Computed values

PBEsol gives TiW (Cmmm, No. 65) (+3.6% shear, axes [010] and [100]) a lowest zone-center optical phonon frequency (negative if imaginary) of 152.4 cm⁻¹. EAM (force field) predicts that AgAl (Pm, No. 6) ((001) in-plane biaxial strain of +1.5%) has a volume of 17 Å3/atom. When unstrained AgAl (R-3m) is measured, the volume is 17.18 Å³/atom (diffraction). GFN1-xTB (tight binding) gives Co3NiSi8 (Pmmm, No. 47) (+4.5% uniaxial strain parallel to [100]) an energy relative to the unstrained structure of 11.11 meV/atom and a uniaxial stress σ (positive in tension) of 5.870 GPa. PBEsol predicts that Heusler LaCu2In (-4.5% uniaxial strain parallel to [111]) has a DOS near EF (about ±0.2 eV) of 0.385 states/eV per atom, a Fermi-surface average of vF of 5.065 10⁵ m/s, an energy relative to the unstrained structure of 11.19 meV/atom and a uniaxial stress σ (positive in tension) of -4.685 GPa. SevenNet-l3i5 (machine-learned potential) predicts that GeZrN2 (R-3m, No. 166) (remark: without LO-TO splitting) has a maximum zone-center phonon frequency (no LO-TO splitting) of 476 cm⁻¹. PBEsol gives Sr2IrO4 (I4/mmm, No. 139) a volume of 14 Å3/atom. Experiment gives Sr2IrO4 (I41/acd) a volume of 13.89 Å³/atom (diffraction). PET-OMat-S (machine-learned potential) predicts that LiPt3B (P6/mmm, No. 191) has a lowest zone-center optical phonon frequency (negative if imaginary) of 45.27 cm⁻¹. PBEsol gives Zn2AsI (P-6m2, No. 187) (P = 2 GPa) a lattice parameter along the a axis of 3.838 Å, a lattice parameter c of 6.585 Å, a ρ_calc of 6.573 g/cm³, a mean nearest-neighbour (NN) spacing of 2.669 Å, a minimum first-shell distance around I of 2.990 Å and a largest I–ligand distance in the first coordination shell of 2.990 Å. PBE gives TiNbRu2 (Fm-3m, No. 225) a Fermi-surface average of vF of 3.283 10⁵ m/s, a GH of 66.21 GPa, an aggregate Young's modulus Y (VRH) of 180.9 GPa, a C11 of 292.6 GPa, a C12 of 191.3 GPa and a C44 of 79.22 GPa. SevenNet-0 (machine-learned potential) predicts that ScInO3 (R-3c, No. 167) has a volume of 13 Å3/atom. SevenNet-l3i5 (machine-learned potential) gives KYS2 (R-3m, No. 166) a volume of 26 Å3/atom. In the lab, it shows a volume of 25.54 Å³/atom (293 K, diffraction). PBE+D3(BJ) predicts that HfVSe4 (P2/m, No. 10) ((100) in-plane biaxial strain of -1.5%) has a largest Hf–ligand distance in the first coordination shell of 2.623 Å and a strain component in the direction normal to (100) of 0.949 %. PBE predicts that InGaNAs (R3m, No. 160) has a formation energy from the elements of -0.1 eV per atom. r²SCAN gives MgZn2-type ScFe2 (FM ordering) a net magnetization of 1.0 μB per atom. As measured, ScFe2 (P63/mmc) has a net moment of 0.967 μB/atom (at 4.2 K, by magnetometry). WC+SOC predicts that bcc Fe (Im-3m) has a DOS near EF (about ±0.2 eV) of 0.970 states/eV per atom, a Fermi-surface average of vF of 3.849 10⁵ m/s and a largest single-site spin moment (m_max) of 2.205 Bohr magnetons. In experiments on it, the ordered moment is 2.18 μB (for Fe, spin moment, 3d plus 4s, neutron diffraction). rev-vdW-DF2 predicts that Ge2As2Te5 (P-3m1) (+1.6% biaxial strain in the (0001) plane) has a lattice parameter along the a axis of 4.215 Å, a lattice parameter c of 16.39 Å, a ρ_calc of 6.144 g/cm³, a mean nearest-neighbour (NN) spacing of 2.934 Å, a minimum first-shell distance around As of 2.875 Å and a largest As–ligand distance in the first coordination shell of 3.045 Å. In experiments on unstrained Ge2As2Te5 (trigonal, P-3m1), a = 4.084, c = 17.01 Å and the density is 6.3 g/cm³ (X-ray density).